Calculated properties

According to PET-OMat-S (machine-learned potential), ordered La₂S₀.₅Se₂.₅ in Immm, no. 71 has a volume of 32 Å3/atom.
According to PBEsol, Sc₂PAsO₈ in Cmmm, no. 65 has a volume of 10 Å3/atom.
At the Stillinger-Weber (force field) level, Cd₃Zn₃Te₃SSe₂ in Cm, no. 8 shows a volume of 27 Å3/atom.
According to HISS, GdPd2Si2 in Fmmm has a volume of 17 Å3/atom.
At the AM05 level, CsLiTeBr6 in P312 shows a volume of 40 Å3/atom.
According to PBEsol, SrRu2O6 in P-31m has a volume of 13 Å3/atom.
According to r²SCAN, Y₄RhNi in C2/c, no. 15 has a volume of 25 Å3/atom.
According to PBEsol, B20 CrGe has a volume of 13 Å3/atom.
According to r²SCAN+D3(BJ), Ga2Te3Se2 in C2/m has a volume of 29 Å3/atom.
At the SevenNet-0 (machine-learned potential) level, TmZnSn₂ in P4/nmm, no. 129 shows a volume of 23 Å3/atom.
At the HSE06 level, RbScO₂ in I4̄2d, no. 122 shows a volume of 19 Å3/atom. Experimentally, RbScO2 (P63/mmc) has a volume of 14.63 Å³/atom (diffraction).
At the PET-OMat-S (machine-learned potential) level, Ti₂Rh₆B in Fm3̄m, no. 225 shows a volume of 14 Å3/atom.
At the BEEF-vdW level, Mg₂Al₂Te₂Se₃ in C2/m, no. 12 shows a volume of 27 Å3/atom.
According to PET-OMAD-S (machine-learned potential), Zr5Sc3Pb8 in Cm has a volume of 24 Å3/atom.
According to HSE06, Pd₅Ag in C2/m, no. 12 has a volume of 15 Å3/atom.
According to PET-MAD-S 1.6 (machine-learned potential), Cs4F3Br in Pmmm has a volume of 33 Å3/atom.
At the r²SCAN+D3(BJ) level, Hf₂Zr₃S₇Se₃ in Cm, no. 8 shows a volume of 23 Å3/atom.
At the PBEsol level, Ga₂AlPAs₂ in Imm2, no. 44 shows a volume of 22 Å3/atom.
According to PBEsol, CoCu₂Al₂ in I4mm, no. 107 has a volume of 12 Å3/atom.
At the PBEsol level, AuCu6In2 in C2/m shows a volume of 14 Å3/atom.
At the r²SCAN level, Au4Cu2LiZn2 in C2/m shows a volume of 15 Å3/atom.
According to PBEsol, wolframite-type ScTaO₄ has a volume of 12 Å3/atom.
At the LDA level, Ir2Rh3Pt2 in C2/m shows a volume of 14 Å3/atom.
According to PET-OMat-S (machine-learned potential), KMg4Bi3 in R-3m has a volume of 33 Å3/atom.
At the rev-vdW-DF2 level, Ge₂TeS₆ in C2/m, no. 12 shows a volume of 22 Å3/atom.
According to HSE06, Sb4SiSe8 in F-43m has a volume of 29 Å3/atom.
At the r²SCAN+rVV10 level, Hf₃ZrIr₄Ni₄ in Cm, no. 8 shows a volume of 16 Å3/atom.
According to r²SCAN, Ti2CoNi2Si4 in P3m1 has a volume of 14 Å3/atom.
At the PBEsol level, NbMn2 in P63/mmc shows a volume of 13 Å3/atom.
According to HSE06, Cs₂Ca₂AsSb in P4mm, no. 99 has a volume of 41 Å3/atom.
According to r²SCAN, HfTaGa in Ima2 has a volume of 18 Å3/atom.
According to PBEsol, Sr₂NF in Fd3̄m, no. 227 has a volume of 18 Å3/atom.